First-principles data

crystal; symmetry; case; functional; remark; result; experiment
VNbC2; P-6m2, #187; -; MACE-MPA-0 (machine-learned potential); -; formation enthalpy -0.35 eV atom⁻¹; -
SiGe; Cm, #8; -; Tersoff (force field); -; volume per atom 21.3 Å³/atom; -
ScCu2GaO4; P-3m1, #164; -; MACE-MPA-0 (machine-learned potential); -; formation enthalpy -1.97 eV atom⁻¹; -
delafossite AgAlO2; R-3m, #166; -; DFT (PBE); -; static dielectric constant ε_0 10.7; -
ZrGe2; Cmcm, #63; [100] axis strained uniaxially by +2.4%; MACE-MPA-0 (machine-learned potential); -; "energy relative to the unstrained structure 5.953 meV/atom; uniaxial tensile stress (negative in compression) 4.252 GPa"; -
LiVC2O6; R32, #155; -; SCAN; -; "DOS within ~0.2 eV of E_F 0.337 states/eV per atom; spin polarization around the Fermi energy 100 %; largest local magnetic moment (spin contribution) 1.863 μB"; -
Ni2Cu2N; P4/mmm; -0.8% uniaxial strain along [110]; DFT (PBEsol); -; "largest local magnetic moment (spin contribution) 0.225 μB; energy relative to the unstrained structure 0.327 meV/atom; uniaxial tensile stress (negative in compression) -1.261 GPa"; -
YBa2NbO6; P4/mmm, #123; -; HSE06 hybrid DFT; -; calculated band gap 1.44 eV; YBa2NbO6 (Fm-3m): band gap = 3.8 eV (powder, diffuse reflectance)
Al4Se3S; P3m1; -; PET-MAD-S 1.6+D3(BJ) (machine-learned potential); -; lowest optical phonon frequency at Γ (imaginary shown as negative) 21.66 cm-1; -
Sr2ScReO6; Fm-3m, #225; biaxially strained by +0.75% in the (001) plane; DFT (PBEsol); doubtful; "spin polarization around the Fermi energy 22.49 %; largest local magnetic moment (spin contribution) 0.450 μB"; -
In2GaAlO6; Cm, #8; -; PBE0@PBE; -; calculated smallest direct gap 4.604 eV; -
Ni2Al; P-3m1, #164; -; PET-OMAD-S (machine-learned potential); -; volume per atom 11.2 Å³/atom; -
CaMg2Bi2; P-3m1, #164; [0001] axis strained uniaxially by -1.5%; PET-MAD-S 1.6 (machine-learned potential); -; lowest optical phonon frequency at Γ (imaginary shown as negative) 57.83 cm-1; -
SnGeO4; P-421m, #113; -; DFT (PBEsol); -; lowest optical phonon frequency at Γ (imaginary shown as negative) 118.7 cm-1; -
Y2Al5BN8; P3m1, #156; in the Sc2Al5BN8 lattice; DFT (PBE); -; CBM effective mass 0.41 m0; -
alpha-GeSe; Pnma; -3% biaxial strain in the (100) plane; DFT-LDA; -; "energy relative to the unstrained structure 14.25 meV/atom; average in-plane stress (σ_xx + σ_yy)/2 (tensile > 0) -3.761 GPa"; -
WMoTe4; P-6m2, #187; pressure: 4 GPa; DFT (PBEsol); -; calculated band gap 0.52 eV; -
HfGe4SiN8; C2/m, #12; -; DFT (PBE); -; volume per atom 10.6 Å³/atom; -
Sc2AlN3; C2/m; -4.5% uniaxial strain along [100], other dimensions held; DFT (PBE); doubtful: the gap is so narrow that the bands may be inverted; harmonic average of the effective mass of holes over crystal directions 0.415 m0; -
Hg4Te2SeS; Cm, #8; -; DFT (PBEsol); -; d_avg (Hg site to first-shell neighbours) 3.620 Å; -
La4InSnPb4; P4/m, #83; -; SevenNet-0 (machine-learned potential); -; formation enthalpy -0.58 eV atom⁻¹; -
NiAl2; I4/mmm, #139; biaxially strained by -1% in the (001) plane; DFT (PBEsol); -; lowest optical phonon frequency at Γ (imaginary shown as negative) 201.7 cm-1; -
Hf3ZrO8; Amm2, #38; [001] axis strained uniaxially by -2%; r2SCAN meta-GGA; -; "largest Zr–ligand distance in the first coordination shell 2.079 Å; average strain perpendicular to the loading direction 0.217 %"; -
Ga2AlBN4; P-6m2, #187; -; rev-vdW-DF2; -; volume per atom 14.2 Å³/atom; -
Ge11Sn; Cm, #8; -; GFN1-xTB (tight binding); -; DOS within ~0.4 eV of E_F 0.076 states/eV per atom; -
As2S3; C2/m, #12; in the As2Se3 lattice; PBE+D3(BJ); -; lowest optical phonon frequency at Γ (imaginary shown as negative) 45.51 cm-1; -
GeSi5; P3m1, #156; biaxially strained by +1.5% in the (0001) plane; optB88-vdW; -; calculated band gap 0.70 eV; -
PtNiTe2; R3m, #160; biaxially strained by +0.75% in the (0001) plane; PBE+D3(BJ); -; lattice strain perpendicular to the (0001) planes -0.896 %; -
Ga3Al3N4P2; Cm; -1.2% biaxial strain in the (001) plane; DFT (PBEsol); -; "largest Al–ligand distance in the first coordination shell 1.987 Å; lattice strain perpendicular to the (001) planes 1.004 %"; -
zinc-blende ZnS; F-43m, #216; -; DFT (PBE); -; calculated smallest direct gap 2.020 eV; band gap = 3.6 eV (sphalerite, at Γ)
K2AgGaH6; Fm-3m, #225; pressure: 3 GPa; DFT (PBEsol); -; DOS within ~0.2 eV of E_F 0.095 states/eV per atom; -
In5Sb4Bi; Imm2, #44; -; DFT (PBEsol); -; "lattice parameter a 4.658 Å; cell parameter along the b axis 23.20 Å; c-axis length 6.536 Å; ρ 5.973 g/cm3; mean nearest-neighbour distance 2.832 Å; distance from indium to the closest atom in its first coordination shell 2.824 Å"; -